DFT results

formula  symmetry  theory  average volume per atom [Å^3/atom]  experimental value
TaCsB6O12  R-3  r2SCAN+rVV10  12.2  -
AgTaO7Se2  Cmcm  r2SCAN+rVV10  13.7  volume 13.96 Å³/atom (293 K, diffraction)
α-GaAgO2  -  r²SCAN  12.0  GaAgO2 (Pna21): volume 13.59 Å³/atom (293 K, diffraction)
Ni3Sb2Se2  P-3m1  r²SCAN  18.3  -
ZnAl2S4  P21  r²SCAN  21.1  ZnAl2S4 (Fd-3m): volume 17.88 Å³/atom (diffraction)
ThNCl  P4/nmm  r2SCAN+rVV10  19.2  -
Ru2CsAs2  I4/mmm  PBE  24.8  -
Sc2Ba3O5Cl2  I4/mmm  r2SCAN+rVV10  17.9  -
CuRaSi  P213  r²SCAN  25.4  -
wolframite-type ScTaO4  P2/c  r2SCANh  11.6  -
Ti4ZrSr5O15  R-3m  r2SCAN+rVV10  12.3  -
CsCuO2H2  P21/c  r2SCAN+rVV10  15.6  -
Cu3Mg5Sb5  Imm2  r²SCAN  21.7  -
RbAlMo2O8  R-3  r²SCAN  16.1  -
Cs2Mg2S3O12  P213  r²SCAN  13.7  -
YTeBr  Pmmn  r2SCAN+D4  35.2  -